Relaxed structures from a DFT study of Li on Zr's site in HfZrO4 (Cmmm)

They can include metastable forms and reference structures, such as a clean host or a free molecule. Learned potentials proposed many of the starting structures, and made any amorphous part.

A periodic cell (Hf12LiO48Zr11, net moment 1 μB), relaxed in HSE06 with forces of up to 0.16 eV/Å left:
72
Lattice="6.855 -6.8707 0 -6.855 -6.8707 0 0 0 -9.7154" pbc="T T T"
Hf -3.427 -10.28 -9.673
Hf -0.046 -6.881 -9.705
O 4.721 -6.909 -9.699
Hf 6.685 -6.854 -9.67
O -1.369 -3.491 -9.69
O 1.324 -3.46 -9.707
O -4.679 -6.35 -9.597
O -4.22 -5.384 -8.849
O -0.073 -12.408 -8.078
Zr -0.006 -10.299 -8.091
O -3.433 -9.058 -8.107
O 3.416 -9.122 -8.105
O 0.022 -8.212 -8.083
Zr 3.344 -6.857 -8.054
O 0.049 -5.544 -8.09
O 3.411 -4.811 -8.075
Zr 0.014 -3.45 -8.087
O 0.024 -1.335 -8.119
Li -3.038 -7.236 -7.999
O -1.325 -10.297 -6.47
O 1.367 -10.348 -6.481
Hf -3.434 -10.231 -6.5
Hf -6.782 -6.882 -6.461
Hf -0.04 -6.873 -6.462
O 4.755 -6.943 -6.496
O -1.38 -3.469 -6.494
O 1.316 -3.426 -6.458
O -4.816 -6.872 -6.387
O 2.126 -6.922 -6.431
O -2.021 -6.846 -6.405
Hf 3.419 -10.094 -6.303
Zr -3.44 -6.852 -5.004
Zr -0.017 -10.321 -4.85
O -3.417 -4.706 -4.89
O -0.046 -12.419 -4.827
O -3.423 -8.967 -4.849
O 3.441 -8.919 -4.781
O 0.051 -8.223 -4.845
Zr 3.538 -6.76 -4.844
O 0.055 -5.531 -4.844
O 3.444 -4.732 -4.838
Zr -0.009 -3.442 -4.845
O -0.031 -1.345 -4.824
Hf 0.059 -6.881 -3.251
O 2.135 -6.852 -3.255
O -2.027 -6.846 -3.264
Hf -3.437 -10.257 -3.232
O -1.341 -10.281 -3.229
O 1.337 -10.34 -3.236
Hf -6.766 -6.882 -3.207
O 4.795 -6.864 -3.188
O -4.722 -6.842 -3.22
Hf -3.432 -3.494 -3.23
O -1.336 -3.435 -3.216
O 1.325 -3.418 -3.231
Zr -3.218 -6.875 -1.686
O -3.396 -4.757 -1.653
O 0.014 -12.416 -1.575
Zr -0.011 -10.299 -1.618
O 3.423 -8.976 -1.641
O -3.477 -8.949 -1.586
O 0.043 -8.21 -1.637
Zr 3.389 -6.798 -1.636
O 0.057 -5.539 -1.624
O 3.429 -4.751 -1.629
Zr 0.013 -3.457 -1.607
O 0.08 -1.32 -1.539
Hf 3.416 -10.223 -0.122
O -2.033 -6.899 -0.093
O -1.33 -10.32 -0.002
O 1.333 -10.258 -0.01
O 2.103 -6.915 0

A periodic cell (Hf12LiO48Zr11, charge +3), relaxed in DD-RSH-CAM with forces of up to 0.63 eV/Å left:
72
Lattice="6.855 -6.8707 0 -6.855 -6.8707 0 0 0 -9.7154" pbc="T T T"
O 1.335 -10.333 -9.686
O -0.104 -12.39 -8.16
O 0.093 -1.275 -8.151
Zr -0.02 -10.12 -8.112
O -3.426 -9.094 -8.127
O 3.388 -9.062 -8.114
O -0.155 -8.129 -8.129
Li -2.338 -7.644 -8.137
Zr 3.215 -6.864 -8.111
O 0.044 -5.527 -8.123
O 3.382 -4.833 -8.127
Zr 0.023 -3.463 -8.12
O -4.463 -6.04 -7.912
O -3.668 -5.04 -7.924
O -4.813 -6.451 -6.69
O 4.723 -6.913 -6.553
O -1.332 -10.34 -6.514
O 1.328 -10.306 -6.523
Hf -0.019 -6.806 -6.461
O -1.361 -3.407 -6.52
O 1.298 -3.448 -6.487
Hf 3.401 -3.419 -6.533
Hf 3.416 -10.136 -6.354
Hf 6.68 -6.999 -6.432
O -2.026 -6.878 -6.419
O 2.095 -6.923 -6.448
Zr -3.3 -6.853 -4.958
O -0.009 -12.467 -4.92
Zr -0.027 -10.328 -4.882
O -3.475 -8.936 -4.922
O 0.029 -8.231 -4.897
O 3.434 -4.751 -4.857
O -3.415 -4.738 -4.891
Zr -0.017 -3.485 -4.865
O 0.042 -1.334 -4.876
O 3.424 -8.948 -4.802
Zr 3.487 -6.786 -4.841
O 0.026 -5.551 -4.843
O 1.312 -10.376 -3.259
Hf -3.451 -10.256 -3.273
Hf 0.088 -6.965 -3.283
O -2.038 -6.875 -3.338
O 2.123 -6.873 -3.292
Hf -6.736 -6.834 -3.253
O -4.697 -6.839 -3.278
O -1.352 -3.46 -3.252
O 1.311 -3.426 -3.266
O -1.338 -10.315 -3.246
O 4.786 -6.845 -3.23
Hf -3.45 -3.502 -3.246
Zr -3.194 -6.881 -1.757
O 3.4 -8.972 -1.66
Zr 3.373 -6.789 -1.694
O 0.004 -5.562 -1.704
O 3.408 -4.752 -1.674
Zr -0.004 -3.492 -1.663
Zr -0.011 -10.329 -1.631
O -3.478 -8.931 -1.623
O 0.019 -8.227 -1.643
O -3.472 -4.788 -1.587
O 0.02 -1.352 -1.647
O 0.08 -12.489 -1.539
Hf 3.414 -10.175 -0.129
Hf 6.548 -7.031 -0.101
O -2.078 -6.873 -0.137
O 2.054 -6.91 -0.056
Hf -0.064 -6.801 -0.071
O -1.329 -10.333 -0.016
O 4.651 -6.934 -0.006
O 1.302 -3.453 -0.039
O -1.363 -3.432 -0.002
Hf 3.406 -3.421 -0.002

A periodic cell (Hf12LiO48Zr11, net moment 1 μB), relaxed in DD-RSH-CAM with forces of up to 0.28 eV/Å left:
72
Lattice="6.855 -6.8707 0 -6.855 -6.8707 0 0 0 -9.7154" pbc="T T T"
Hf -3.429 -10.283 -9.676
Hf -0.035 -6.875 -9.709
O 2.111 -6.91 -9.714
O 4.717 -6.902 -9.701
Hf 6.683 -6.851 -9.674
O -1.367 -3.485 -9.695
O 1.318 -3.455 -9.704
O -4.682 -6.371 -9.616
O -4.233 -5.418 -8.876
O -0.07 -12.409 -8.081
Zr -0.002 -10.296 -8.086
O -3.419 -9.079 -8.102
O 3.417 -9.13 -8.109
O 0.016 -8.206 -8.084
Zr 3.348 -6.853 -8.057
O 0.038 -5.542 -8.089
O 3.412 -4.814 -8.079
Zr 0.008 -3.442 -8.088
O 0.013 -1.327 -8.117
Li -3.004 -7.274 -8.001
O -1.32 -10.296 -6.468
O 1.365 -10.337 -6.478
Hf -3.435 -10.244 -6.497
Hf -6.791 -6.879 -6.458
Hf -0.036 -6.87 -6.46
O 4.742 -6.935 -6.49
O -1.373 -3.46 -6.488
O 1.31 -3.425 -6.462
O -4.826 -6.872 -6.354
O -2.021 -6.859 -6.392
O 2.131 -6.919 -6.437
Hf 3.422 -10.089 -6.313
Zr -3.444 -6.849 -4.994
O -3.422 -8.972 -4.854
O -3.414 -4.693 -4.892
O -0.049 -12.418 -4.824
Zr -0.014 -10.323 -4.849
O 3.44 -8.924 -4.782
O 0.051 -8.219 -4.841
Zr 3.527 -6.762 -4.841
O 0.054 -5.53 -4.844
O 3.444 -4.733 -4.835
Zr -0.005 -3.435 -4.842
O -0.036 -1.341 -4.821
O 2.138 -6.85 -3.25
O -2.028 -6.848 -3.257
Hf -3.436 -10.256 -3.234
O -1.336 -10.276 -3.228
O 1.336 -10.339 -3.237
Hf -6.768 -6.879 -3.205
Hf 0.061 -6.877 -3.25
O 4.783 -6.861 -3.19
O -4.722 -6.845 -3.219
Hf -3.428 -3.495 -3.226
O -1.33 -3.437 -3.216
O 1.324 -3.414 -3.229
Zr -3.225 -6.872 -1.688
O -3.392 -4.751 -1.651
O -0.002 -12.414 -1.577
Zr -0.004 -10.298 -1.619
O -3.463 -8.954 -1.588
O 3.421 -8.978 -1.639
O 0.046 -8.208 -1.639
Zr 3.389 -6.798 -1.636
O 0.061 -5.535 -1.625
O 3.428 -4.751 -1.63
Zr 0.015 -3.452 -1.606
O 0.067 -1.316 -1.54
Hf 3.413 -10.22 -0.126
O -2.022 -6.902 -0.114
O -1.323 -10.319 0
O 1.329 -10.265 -0.009
